Calculated properties

Task: estimate the SCAN+rVV10 result for monoclinic ZrTa₂SnSe₈ in P2/m, monoclinic (+2% axial strain in the [010] direction) (remark: doubtful: the cells may differ in a second way, such as a distortion that only some of them made, so their differences needn't come from the stated change).
Answer: energy relative to the unstrained cell 0.848 meV/atom and uniaxial stress, positive in tension 1.248 GPa

Task: estimate the r2SCAN-L result for orthorhombic WAs₂ in Cmc2₁, orthorhombic.
Answer: density of states within about 0.2 eV of the Fermi level 0.198 states/eV per atom

Task: estimate the RPA@r2SCAN result for WP in P63/mmc.
Answer: formation energy 0.36 eV/atom

Q: What does PBEsol+D3(BJ) give for rhombohedral C₅N₄ in R3c, rhombohedral (remark: doubtful)?
A: The mean electron effective mass is 2.93 m_e.

Q: What does HISS give for Hf2Zr2CrN5 in Immm (spins alternating (001) planes)?
A: The density of states within about 0.4 eV of the Fermi level is 0.221 states/eV per atom and the largest spin moment on one atom is 3.121 μB.

Task: estimate the PBEsol result for B11 TiAu in P4/nmm, tetragonal (biaxially strained by +3% in the (110) plane).
Answer: reflectance at 589 nm 57.58 %, refractive index at 589 nm 3.218, extinction coefficient at 589 nm 3.543, refractive index at 193 nm 1.383 and extinction coefficient at 193 nm 2.281

Task: estimate the MS2 result for CaLa2HfO6 in R-3.
Answer: formation energy -3.57 eV/atom

Task: estimate the r2SCAN result for tetragonal Ta₅CoSi₂ in P4̄m2, tetragonal (fixed V₅CoSi₂ cell).
Answer: elastic constant C33 912.3 GPa, elastic constant C44 140.7 GPa, Poisson's ratio (Hill average) 0.329, longitudinal speed of sound in a polycrystal 6.707 km/s, transverse speed of sound in a polycrystal 3.385 km/s and elastic Debye temperature 489.9 K

Task: estimate the r2SCAN result for monoclinic Sr₂Fe₂BiSbN in Cm, monoclinic.
Answer: density of states within about 0.2 eV of the Fermi level 0.220 states/eV per atom, spin polarisation near the Fermi level 15.73 % and largest spin moment on one atom 2.784 μB

Q: What does r2SCAN give for cubic Mg₂Cu in Fm3̄m, cubic (fixed Mg₂Ni cell)?
A: The density of states within about 0.2 eV of the Fermi level is 0.435 states/eV per atom, the mean Fermi velocity is 10.01 10⁵ m/s, the shear modulus (Hill average) is 13.68 GPa, the Young's modulus (Hill average) is 38.36 GPa, the elastic constant C11 is 100.5 GPa and the elastic constant C12 is 47.91 GPa.

Task: estimate the HSE06 result for orthorhombic PbGeAs₂ in Fdd2, orthorhombic (remark: doubtful: it includes the strain energy of another functional's geometry).
Answer: formation energy 0.05 eV/atom

Task: estimate the PET-OMat-S+D3(BJ) (machine-learned potential) result for monoclinic Sr₂CaI₆ in C2/m, monoclinic (remark: without LO-TO splitting).
Answer: highest zone-center phonon frequency 183 cm-1

Task: estimate the r2SCAN result for hexagonal MoO₃ in P6/mmm, hexagonal.
Answer: volume 10.6 Å³/atom
Experimentally, MoO3 (Pnma) has a volume of 12.68 Å³/atom (diffraction).

Q: What does HSE06 give for Sr2Ca2Sb2Se in I4/mmm (at 1 GPa)?
A: The lattice constant a is 5.277 Å, the lattice constant c is 17.09 Å, the density is 4.032 g/cm³, the mean distance to the nearest neighbour is 2.939 Å and the mean distance from the Sb site to its 9 nearest neighbours is 3.595 Å.

Task: estimate the HSE06 result for M-type LuTaO₄ in C2/c, monoclinic (biaxially strained by +1% in the (100) plane).
Answer: lattice constant a 6.934 Å, lattice constant b 10.98 Å, lattice constant c 5.079 Å, density 9.592 g/cm³, mean distance to the nearest neighbour 1.956 Å and shortest distance from Ta to its first shell of neighbours 1.863 Å
Measurements on unstrained LuTaO4 (phase not stated) find a density of 9.75 g/cm³.

Task: estimate the MACE-MPA-0 (machine-learned potential) result for tetragonal Ru₅InAl₄ in P4/mmm, tetragonal (remark: without LO-TO splitting).
Answer: highest zone-center phonon frequency 307 cm-1